Crystal	Space group	System	Functional	Remark	Result	experiment
ClCoN2Zr	F222	+2.4% biaxial strain parallel to (001)	DFT-PBEsol	doubtful	strain-induced change in total energy 5.891 meV atom⁻¹	-
ordered Sn0.5Ge0.5O2	Pmn21	-2% axial strain in the [100] direction	DFT-PBEsol	-	average electron effective mass 0.20 m0	-
1T-PdTe2	-	at a pressure of 3 GPa	DFT-PBEsol	-	calculated band-gap energy 0.00 eV	PdTe2 (P-3m1) at ambient pressure: band gap 0 eV (a metal, no gap)
Zn2As2O7	C2/m	-	vdW-DF2	-	volume per atom 13.1 Å³/atom	Zn2As2O7 (C2/c): volume 12.13 Å³/atom (240 K, diffraction)
ordered GaP0.5Sb0.5	R-3m	using the In2PSb cell parameters	WC+SOC	doubtful	DOS(E_F) 0.553 states/eV per atom; mean carrier speed at the Fermi energy 9.279 10⁵ m/s	-
F2H2MgZn	Cmmm	-	DFT-PBEsol	-	a 6.394 angstrom; lattice parameter b 6.895 angstrom; unit cell dimension c 2.843 angstrom; theoretical density 3.437 g/cm^3; mean nearest-neighbour (NN) spacing 1.896 angstrom	-
HfO4Sn	R-3m	-	GLLB-SC	-	calculated minimum direct energy gap 4.938 eV	-
Bi2HgPb	P4/mmm	-	LAK	-	calculated band-gap energy 0.00 eV	-
ordered Sn0.25Si0.75O2	P3m1	-	DFT-PBE	-	average electron effective mass 0.76 m0	-
Ag2La	P6/mmm	-	DFT (r2SCAN)	-	theoretical density 7.944 g/cm^3; mean nearest-neighbour (NN) spacing 2.959 angstrom; a 4.799 angstrom; unit cell dimension c 3.717 angstrom; mean bond length between the Ag site and its 3 nearest neighbours 2.771 angstrom	-
Ge2NbSb	P3m1	-	MACE-MPA-0 (machine-learned potential)	doubtful: it includes the strain energy of another functional's geometry	heat of formation 0.24 eV atom⁻¹	-
FeMoSi2	P21	+2% biaxial strain in the (001) plane, other dimensions held	DFT-PBEsol	-	DOS within ~0.2 eV of E_F 0.806 states/eV per atom; spin polarisation of the electronic states near the Fermi level 3.75 %; max. atomic spin moment m_s 0.533 Bohr magnetons; strain-induced change in total energy 14.32 meV atom⁻¹; mean biaxial stress (tension positive) 8.856 GPa	-
ordered YTe0.5Se0.5	R-3m	-	optB88-vdW	-	volume per atom 26.7 Å³/atom	-
ordered GeSe0.875Te0.125	C2/m	-	DFT (r2SCAN)	-	volume per atom 22.7 Å³/atom	-
ordered Ti0.5Zr0.5O2	Cmmm	-	MACE-MPA-0 (machine-learned potential)	-	heat of formation -3.29 eV atom⁻¹	ZrTiO4 (orthorhombic alpha-PbO2 type, disordered, Pbcn): formation enthalpy -2015 kJ/mol (powder, 298 K, oxide-melt solution calorimetry with tabulated oxide enthalpies)
Sn2CSi5	Cmm2	-3% uniaxial strain along [100]	WC	-	stress along the uniaxial loading direction (positive for tension) -2.143 GPa	-
zinc-blende Si0.5Ge0.5	-	-	PET-OMat-S (machine-learned potential)	without LO-TO splitting	highest Γ-point phonon frequency 399 cm-1	Si0.5Ge0.5 (diamond-type random alloy, Fd-3m): highest zone-centre phonon 490 cm⁻¹ (film, 300 K, Raman scattering)
BaSe3Ti	Amm2	-	DFT-PBEsol	-	heat of formation -1.44 eV atom⁻¹	-
tetragonal O3W	P4/nmm	-3% biaxial strain parallel to (001)	SevenNet-0 (machine-learned potential)	-	min. optical phonon freq. at Γ (imag. as negative) -151.6 cm-1	-
As2SrV	I4/mmm	-	DFT-PBEsol	-	Voigt–Reuss–Hill shear modulus 39.64 GPa; Hill-averaged Young's modulus 101.0 GPa; elastic modulus C11 114.8 GPa; elastic modulus C12 66.42 GPa; elastic modulus C13 47.14 GPa; elastic modulus C33 120.8 GPa	-
AsIMg2	P3m1	-	GW (G0W0@PBE)	-	calculated minimum direct energy gap 2.595 eV	-
ordered W0.5Mo0.5O3	-	2D form, biaxially strained in plane by -2%	DFT-PBEsol	doubtful	vacuum work function 8.37 eV	-
Au4Cu3PdSn4	C2/m	-	DFT (r2SCAN)	-	a 5.807 angstrom; lattice parameter b 13.02 angstrom; unit cell dimension c 5.822 angstrom; theoretical density 11.79 g/cm^3; mean nearest-neighbour (NN) spacing 2.700 angstrom; β (conventional cell) 93.27 degrees	-
SSeW	P-6m2	-	GFN1-xTB (tight binding)	-	calculated minimum direct energy gap 1.256 eV	SSeW (alloy, P63/mmc): optical gap 1.77 eV (1 layer, micro-photoluminescence peak)
B2CrO6Sc	R-3	-	PBE+U	-	a 4.721 angstrom; unit cell dimension c 15.06 angstrom	-
Cd8SSe4Te3	P3m1	+1% biaxial strain parallel to (0001)	DFT-PBE	-	volume per atom 32.0 Å³/atom	-
ordered Hf0.5Zr0.5O2	I41/a	-	SevenNet-l3i5 (machine-learned potential)	-	volume per atom 11.5 Å³/atom	-
Ge2Ni3PtSi2	Pm	[001] axis strained by -4.5%, remaining dimensions unchanged	DFT-PBE	-	DOS within ~0.2 eV of E_F 0.279 states/eV per atom; strain-induced change in total energy 20.03 meV atom⁻¹; stress along the uniaxial loading direction (positive for tension) -10.64 GPa	-
Ca3Ag3P2Sb	P-6	-	PET-OMat-S (machine-learned potential)	-	elastic modulus C44 34.64 GPa; polycrystalline Poisson's ratio ν (Hill average) 0.263; longitudinal wave speed c_L in a polycrystal 4.392 km/s; polycrystalline transverse sound velocity 2.491 km/s; Θ_D (elastic) 294.5 K	-
ordered Sn0.5Ge0.5S2	P-3m1	-	hybrid DFT (HSE06)	-	calculated minimum direct energy gap 1.905 eV	-
CrNTi3	Pm-3m	at a pressure of 1.5 GPa	RPBE	-	net magnetization 0.31 Bohr magnetons per atom	-
cubic perovskite FeO3Sr	Pm-3m	ISPIN = 1	DFT-PBE	-	a 3.806 angstrom; theoretical density 5.767 g/cm^3; mean nearest-neighbour (NN) spacing 2.061 angstrom	FeO3Sr (cubic perovskite, Pm-3m): a = 3.868 Å (powder, synchrotron XRD); FeO3Sr (perovskite, Pm-3m): density 5.488 g/cm³ (from unit-cell volume)